A neutral Cu-site vacancy (site 3 of 3) in Cu3Ni (space group C2/m, monoclinic) (32-atom supercell, Cu-rich conditions) was studied in r²SCAN, where its formation energy equals 1.4 eV.
Within HSE, a neutral Se-site vacancy (site 2 of 4) in a sheet of Ga3InSe4 (simulation box of 32 atoms) (remark: doubtful) is found to have an electron affinity of 4.5 eV.
A neutral S-site vacancy in Lu2O2S (lutetium oxysulfide) (space group P-3m1, trigonal) (simulation box of 30 atoms) was studied in HSE, where its calculated widest gap near the Fermi level equals 1.807 eV and its calculated gap between filled and empty levels equals 1.464 eV. Experimentally, undoped Lu2O2S (P-3m1) has a band gap of 4.48 eV (powder, diffuse reflectance).
PdIrNb2Si2 (space group Pmc21, orthorhombic) was studied in r²SCAN, where its formation energy equals -0.8 eV per atom.
Within HSE03, a two-dimensional (2D) nanosheet of PbLu2Cl2 (space group R-3m, rhombohedral) (1 monolayer) is found to have a calculated band gap of 0.1 eV.
Within HSE06+D3, CdI2 (cadmium iodide) (space group P-3m1, trigonal) is found to have a volume of 37 Å³ per atom. When it is measured, the volume is 35.47 Å³/atom (diffraction).
A Cd atom occupying a Mn lattice site in MnCuTe2 (space group P-4m2, tetragonal) (25% Cd doping) was studied in DFT-LDA, where its density of states within about 0.4 eV of the Fermi level equals 0.550 states/eV per atom, its spin polarisation near the Fermi level equals 40.54 % and its largest spin moment on one atom equals 3.895 μB.
A Ru atom occupying a Fe lattice site in Fe2NaK3O8 (space group P-3m1, trigonal) (substitution level 1/6) was studied in DD-RSH-CAM, where its calculated gap between filled and empty levels equals 3.736 eV, its net spin moment of the cell equals 12 μB and its largest spin moment on one atom equals 3.096 μB.
Within revTPSS, a Ti atom occupying a vanadium lattice site in Ru5VTa2 (space group Pbam, orthorhombic) (substitution level 1/4) is found to have a density of states within about 0.4 eV of the Fermi level of 0.561 states/eV per atom.
Y2La4C3Se3 (space group C2/m, monoclinic) was studied in HSE, where its calculated band gap equals 0.4 eV.
A (110) slab of Ga3Ni2Ru (space group P4/mmm, tetragonal) (8.5 Å thick) was studied in r2SCAN+rVV10, where its surface energy equals 1.6 J/m².
A neutral Ba-on-Ca antisite in BaCa2Br6 (space group P-31m) (27-atom cell, from the pure elements) was studied in r2SCAN+D3(BJ)-ATM, where its formation energy equals -0.1 eV.
Mg2Ag4Ga2OF13 (space group P1) (close pair) was studied in r2SCAN+rVV10, where its net spin moment of the cell equals 2 μB and its largest spin moment on one atom equals 0.526 μB.
Cu5SbAs2Se8 (space group P1, triclinic) (long dopant–dopant distance) was studied in optPBE-vdW, where its density of states within about 0.4 eV of the Fermi level equals 0.453 states/eV per atom.
Within HSE, a (010) slab of BiScSe3 (space group P21/m, monoclinic) (5.9 Å thick) is found to have an electron affinity of 4.1 eV.
Within vdW-DF3-opt2, a (101) slab of NiRu4Y5 (space group P4/mmm, tetragonal) (13.2 Å thick) is found to have a work function of 3.5 eV.
Within r²SCAN, a Li atom occupying a vanadium lattice site in CsCl-type RuV (substitution level 1/16) is found to have a lattice constant a of 2.979 Å, a mean distance from the doped site to its 8 nearest neighbours of 2.596 Å and a change in volume per atom of -0.690 %.
A (110) slab of Pt2ScY (space group Fm-3m, cubic) (9.5 Å thick) was studied in r2SCAN+SOC, where its surface energy equals 1.1 J/m².
A (100) slab of MnCr5 (~13 Å thick ({100} of the parent cubic lattice), outermost Cr replaced by Mo) was studied in DFT-LDA, where its work function equals 5.1 eV.
A Sn atom occupying an Y lattice site in delafossite CuYO2 (space group R-3m, rhombohedral) (substitution level 1/7) was studied in r²SCAN, where its net spin moment of the cell equals 1 μB and its largest spin moment on one atom equals 0.306 μB.
A Na atom occupying a Ca lattice site (6-fold site) in Cu2Ca3 (space group P4/mbm, tetragonal) (substitution level 1/18) was studied in GGA-PBEsol, where its substitution energy equals 0.8 eV.
A neutral native F interstitial in YCaNaF6 (space group P3, trigonal) (simulation box of 27 atoms) was studied in r²SCAN, where its net spin moment of the cell equals 1 μB and its largest spin moment on one atom equals 0.523 μB.
CdAt2 (space group P-3m1, trigonal) was studied in PET-MAD-S 1.6 (machine-learned potential) (remark: doubtful: it includes the strain energy of another functional's geometry), where its formation energy equals -0.7 eV per atom.
Within r2SCAN+D3(BJ), a neutral Se-on-S antisite defect (site 1 of 3) in SnZrS3Se (space group Cm, monoclinic) (vs. pure elements, 36 atoms/cell) is found to have a formation energy of 0.3 eV.